When neutral interstitial Sn (Sn_i) in SnSi3 (C2/m, No. 12) (32-atom cell) is calculated with DFT (PBEsol), the electronic density of states near the Fermi level (within about 0.4 eV) is 0.236 states/eV per atom. When the (10-10) surface of NbMnAs (P-62m, No. 189) (16.7 Å film) is calculated with DFT (PBEsol) (remark: not the ground state; doubtful), the electronic density of states near the Fermi level (within about 0.2 eV) is 0.737 states/eV per atom, the near-E_F spin polarization is -10.39 % and the highest spin moment of any atom is 2.932 Bohr magnetons. We ran r2SCAN meta-GGA on the (001) surface of BiInS3 (Pnma, No. 62) (13.0 Å film) and found that its calculated lowest direct bandgap is 2.128 eV. Experimentally, BiInS3 (Pnma) has a band gap of 1.3 eV (film, 500 nm, optical absorption). We ran LAK on NiAs-type IrSn (P63/mmc) and found that its electronic density of states near the Fermi level (within about 0.4 eV) is 0.393 states/eV per atom. When Sc2Ru6B (Fm-3m, No. 225) is calculated with HSE06 hybrid DFT, the calculated bandgap energy is 0.00 eV. When VSe2N3Cl2 (P-1, No. 2) is calculated with r2SCAN+D3(BJ), the mass density is 3.476 g/cc, the nearest-neighbor distance averaged over all atoms is 1.884 angstrom, the cell length a is 5.689 angstrom, the unit cell dimension b is 7.084 angstrom, the lattice constant c is 7.873 angstrom and the average bond length from Se to its 2 closest atoms is 1.749 angstrom. When the (10-11) surface of SrAs2O6 (P6_3/mcm, No. 193) (3.9 Å film) is calculated with r2SCAN+D3(BJ), the ionization potential (IP) is 8.12 eV. When the (100) surface of Hf2CN (P4/nmm, No. 129) (9.7 Å film) is calculated with r2SCAN+SOC, the work function Φ is 3.20 eV. We ran r2SCAN+SOC on neutral F at an interstitial site (F_i) in Pb4SnS4Se (Cm, No. 8) (30-atom cell, from the pure elements) (remark: doubtful: it includes the strain energy of another functional's geometry) and found that its formation energy is -2.23 eV. When the (100) surface of In3Ga2Sn2 (C2/m, No. 12) (15.3 Å film) is calculated with r2SCAN meta-GGA, the calculated bandgap energy is 0.00 eV. When the (11-20) surface of LiN3 (lithium azide) (R-3m, No. 166) (9.7 Å film) is calculated with GW (G0W0@r2SCAN) (remark: doubtful), the calculated lowest direct bandgap is 7.714 eV. When Mg4CuO5 (I4/mmm, No. 139) is calculated with PBEsol+DMFT, the largest paramagnetic-state d-shell local moment at long times is 0.917 Bohr magnetons and the max. instantaneous d moment is 0.959 Bohr magnetons.